Calculated properties

| Formula | Space group | System | observed | Method | Result |
|---|---|---|---|---|---|
| rhombohedral bismuth selenide | R-3m, no. 166 | - | band gap = 0.22 eV (rhombohedral tetradymite, 10 K, luminescence) | HLE17 | computed Eg (direct) 0.887 eV |
| CdPbSSe | P-6m2, no. 187 | - | - | HSE06 | computed Eg (direct) 1.158 eV |
| RbAsTe2 | R3m, no. 160 | - | - | HSE06 | computed Eg (direct) 1.650 eV |
| InSbSSe2 | P3m1 | +4.5% shear strain between [11-20] and [1-100] | - | HSE06+D3(BJ) | computed Eg (direct) 0.782 eV; strain energy per atom 3.733 meV atom⁻¹; shear stress component 1.004 GPa |
| NaKCd2As2 | P4mm | - | - | HSE06 | computed Eg (direct) 0.594 eV |
| ZnGaAsS | R3m, no. 160 | - | - | LDA | computed Eg (direct) 0.867 eV |
| orthorhombic barium disilicide | Pnma, no. 62 | uniaxial strain ε = -2% along [010] | BaSi2 (Pnma): smallest direct gap = 1.39 eV (film, 500 nm, 295 K, direct absorption edge from photocurrent spectrum) | HSE06 | computed Eg (direct) 1.503 eV |
| SrCoO6Br | P312, no. 149 | - | - | HSE06 | computed Eg (direct) 3.675 eV |
| Tl2MgSiS4 | I-42m, no. 121 | at the lattice parameters of K2MgSiS4 | - | HSE06 | computed Eg (direct) 1.524 eV |
| HfSeH2 | R3m | on the lattice of HfSH2 | - | HSE06 | computed Eg (direct) 1.227 eV |
| Ga2AlBAs4 | P-42m, no. 111 | - | - | r2SCAN | computed Eg (direct) 1.279 eV |
| ZrV2O4 | Imma, no. 74 | at the lattice parameters of TiV2O4 | - | HSE06 | computed Eg (direct) 2.119 eV; highest spin magnetic moment among all atomic sites 2.276 μ_B |
| Cs4Br2IClF4 | Amm2 | - | - | HSE06 | computed Eg (direct) 3.787 eV |
| Pb3MgSeTe3 | Amm2, no. 38 | - | - | HLE16 | computed Eg (direct) 1.530 eV |
| lead dioxide | I4/m, no. 87 | - | - | HSE06 | computed Eg (direct) 1.625 eV |
| AgCuAl2Te4 | I-42m | - | - | mTASK | computed Eg (direct) 1.966 eV |
| CsK2SbO4 | I-42m | at 5 GPa | - | vdW-DF3-opt2 | computed Eg (direct) 2.947 eV |
| GaAl3SbAs3 | R3m | -2.4% uniaxial strain along [1-100] | - | SCAN+rVV10 | computed Eg (direct) 0.851 eV |
| Na2MgHgF6 | R3 | +1% uniaxial strain along [1-100] | - | HSEsol | computed Eg (direct) 4.971 eV |
| smithsonite (ZnCO3) | R-3c | -2% biaxial strain in the (11-20) plane | - | PBE0 | computed Eg (direct) 7.603 eV |
| MgCdZnS3 | P3m1, no. 156 | - | - | PBEsol | computed Eg (direct) 1.671 eV |
| Li2HgSiSe2Te2 | Fmm2, no. 42 | [010], [100] shear strain component = +1.2% | - | HSE06 | computed Eg (direct) 1.359 eV; strain energy per atom 0.116 meV atom⁻¹; shear stress component 0.115 GPa |
| BeZnSe2 | P-4m2, no. 115 | - | - | r²SCAN50 | computed Eg (direct) 6.069 eV |
| KTlO2 | R-3m, no. 166 | - | - | GW (G0W0 from r²SCAN) | computed Eg (direct) 2.166 eV |